First-principles data

[PBE] ordered ZnTe0.5Se0.5 [P-4m2]: lattice constant a = 4.220 Å, lattice constant c = 5.945 Å, density = 5.292 g/cm³, mean distance to the nearest neighbour = 2.552 Å, shortest distance from Se to its first shell of neighbours = 2.522 Å, longest distance from Se to its first shell of neighbours = 2.522 Å
[LDA] CsPbBr2Cl [P4/mmm], -2% (110) biaxial strain: lattice constant a = 5.797 Å, lattice constant c = 5.400 Å, density = 4.903 g/cm³, mean distance to the nearest neighbour = 3.032 Å, shortest distance from Cs to its first shell of neighbours = 3.961 Å, longest distance from Cs to its first shell of neighbours = 4.182 Å
[r2SCAN+D3(BJ)] ordered GaSe0.625S0.375 [Cm], -1.2% (100) biaxial strain: lattice constant a = 32.55 Å, lattice constant b = 3.645 Å, lattice constant c = 6.307 Å, density = 4.739 g/cm³, mean distance to the nearest neighbour = 2.373 Å, shortest distance from S to its first shell of neighbours = 2.324 Å
[PBEsol] Ti2TaVS8 [Cmm2]: lattice constant a = 8.210 Å, lattice constant b = 8.270 Å, lattice constant c = 6.600 Å, density = 4.329 g/cm³, mean distance to the nearest neighbour = 2.331 Å, shortest distance from V to its first shell of neighbours = 2.284 Å
[PBEsol] Hg4SiS6 [Cc] (remark: doubtful): lattice constant a = 12.37 Å, lattice constant c = 12.35 Å; vs measured: a = 12.302, b = 7.103, c = 12.279 Å (powder, on the paper's own axes)
[PBE] Sr2HgMoO6 [Fm-3m], at 7.5 GPa: lattice constant a = 8.258 Å, density = 6.696 g/cm³, mean distance to the nearest neighbour = 2.135 Å, mean distance from the Hg site to its 6 nearest neighbours = 2.234 Å
[PBEsol] Ba2YTaO6 [P4/mmm], -2% [110] uniaxial strain: lattice constant a = 5.912 Å, lattice constant c = 4.229 Å, density = 7.198 g/cm³, mean distance to the nearest neighbour = 2.201 Å, shortest distance from Y to its first shell of neighbours = 2.114 Å, longest distance from Y to its first shell of neighbours = 2.262 Å
[PBE] HfZrNb2O8 [P-4m2], +1% (001) biaxial strain: lattice constant a = 3.622 Å, lattice constant c = 10.27 Å, density = 7.191 g/cm³, mean distance to the nearest neighbour = 2.065 Å, shortest distance from Zr to its first shell of neighbours = 2.082 Å, longest distance from Zr to its first shell of neighbours = 2.082 Å
[PBEsol] Zr3Si3N8 [R-3m]: lattice constant a = 5.880 Å, lattice constant c = 15.20 Å, density = 5.144 g/cm³, mean distance to the nearest neighbour = 1.970 Å, shortest distance from Zr to its first shell of neighbours = 2.017 Å, longest distance from Zr to its first shell of neighbours = 2.188 Å
[PBEsol] Ta2S5 [C2/m]: lattice constant a = 15.11 Å, lattice constant b = 4.661 Å, lattice constant c = 4.965 Å, density = 4.961 g/cm³, mean distance to the nearest neighbour = 2.276 Å, β of the conventional cell = 91.33 °
[r2SCAN] rock-salt CsF [Fm-3m], pressure: 4 GPa: lattice constant a = 5.791 Å, density = 5.196 g/cm³, mean distance to the nearest neighbour = 2.895 Å, shortest distance from Cs to its first shell of neighbours = 2.895 Å, longest distance from Cs to its first shell of neighbours = 2.895 Å, change in volume = -10.74 %; vs measured: CsF (Fm-3m) at ambient pressure: density = 4.65 g/cm³; CsF (rock-salt, Fm-3m) at ambient pressure: a = 6.01 Å (298 K)
[PBEsol] CoNiGeSi [Pm], +2% [001] uniaxial strain: lattice constant a = 5.258 Å, lattice constant b = 3.151 Å, lattice constant c = 5.952 Å, density = 7.353 g/cm³, mean distance to the nearest neighbour = 2.287 Å, shortest distance from Ge to its first shell of neighbours = 2.295 Å
[PBEsol] SrHfO3 [P4mm]: lattice constant a = 4.094 Å, lattice constant c = 4.104 Å, density = 7.583 g/cm³, mean distance to the nearest neighbour = 2.185 Å, shortest distance from Hf to another atom = 2.024 Å; vs measured: SrHfO3 (orthorhombic perovskite, Pnma): density = 7.6 g/cm³
[PBE] ZrTi [Pm-3m], at 10 GPa: lattice constant a = 3.317 Å, density = 6.327 g/cm³, mean distance to the nearest neighbour = 2.873 Å, shortest distance from Ti to its first shell of neighbours = 2.873 Å, longest distance from Ti to its first shell of neighbours = 2.873 Å, change in volume = -8.646 %
[rev-vdW-DF2] Sn2Ge2SeSTe2 [Pm], -1.5% (001) biaxial strain: lattice constant a = 4.720 Å, lattice constant b = 4.027 Å, lattice constant c = 11.38 Å, density = 5.751 g/cm³, mean distance to the nearest neighbour = 2.677 Å, shortest distance from Sn to its first shell of neighbours = 2.670 Å
[PBEsol] Cu2Cd [P63/mmc], -1% [11-20] uniaxial strain: lattice constant a = 4.974 Å, lattice constant c = 15.91 Å, density = 9.403 g/cm³, mean distance to the nearest neighbour = 2.583 Å, shortest distance from Cu to its first shell of neighbours = 2.428 Å, longest distance from Cu to its first shell of neighbours = 2.905 Å; vs measured: unstrained Cu2Cd (MgNi2 type, P63/mmc): a = 5, c = 16.17 Å
[PBEsol] ordered Ge0.5Si0.5O2 [Cmmm], +1.5% (001) biaxial strain: lattice constant a = 6.153 Å, lattice constant b = 6.221 Å, lattice constant c = 2.762 Å, density = 5.173 g/cm³, mean distance to the nearest neighbour = 1.819 Å, shortest distance from Si to its first shell of neighbours = 1.795 Å
[PBEsol] Pd3Zn3SnGe [Pm]: lattice constant a = 4.720 Å, lattice constant b = 4.467 Å, lattice constant c = 5.784 Å, density = 9.628 g/cm³, mean distance to the nearest neighbour = 2.652 Å, β of the conventional cell = 91.59 °
[PBEsol] rhombohedral Ni3Se2 [R32], -1% (0001) biaxial strain: lattice constant a = 5.883 Å, lattice constant c = 7.175 Å, density = 7.738 g/cm³, mean distance to the nearest neighbour = 2.318 Å, shortest distance from Se to its first shell of neighbours = 2.318 Å, longest distance from Se to its first shell of neighbours = 2.365 Å; vs measured: unstrained Ni3Se2 (R32): a = 6.028, c = 7.249 Å (single crystal, single-crystal X-ray diffraction); unstrained Ni3Se2 (rhombohedral, R32): density = 7.2 g/cm³ (pycnometer)
[PBE+D3(BJ)] Ga2TeSe [P3m1]: lattice constant a = 3.937 Å, lattice constant c = 32.40 Å, density = 5.283 g/cm³, mean distance to the nearest neighbour = 2.517 Å, shortest distance from Ga to its first shell of neighbours = 2.439 Å, longest distance from Ga to its first shell of neighbours = 2.642 Å
[r2SCAN+D3(BJ)] AuO2F6 [P-1], pressure: 4.5 GPa: lattice constant a = 4.578 Å, lattice constant b = 4.736 Å, lattice constant c = 4.840 Å, density = 5.681 g/cm³, mean distance to the nearest neighbour = 1.746 Å, shortest distance from O to its first shell of neighbours = 1.163 Å; vs measured: AuO2F6 (P-1): a = 4.935, b = 4.98, c = 5.013 Å (single crystal, 151 K, single-crystal X-ray diffraction, on the paper's own axes)
[PBE] TiSi2O6 [C222], pressure: 4 GPa: lattice constant a = 5.138 Å, lattice constant b = 9.357 Å, lattice constant c = 5.829 Å, density = 2.370 g/cm³, mean distance to the nearest neighbour = 1.645 Å, mean distance from the Ti site to its 4 nearest neighbours = 1.800 Å
[PBE] GaAlO3 [R-3], -1.6% (0001) biaxial strain: lattice constant a = 4.850 Å, lattice constant c = 13.53 Å, density = 5.231 g/cm³, mean distance to the nearest neighbour = 1.881 Å, shortest distance from Ga to its first shell of neighbours = 1.918 Å, longest distance from Ga to its first shell of neighbours = 2.113 Å
[PBEsol] ZnGeN2 [R3m], at 10 GPa: lattice constant a = 3.126 Å, lattice constant c = 15.48 Å, density = 6.313 g/cm³, mean distance to the nearest neighbour = 1.846 Å, longest distance from N to its first shell of neighbours = 2.023 Å, change in volume = -5.244 %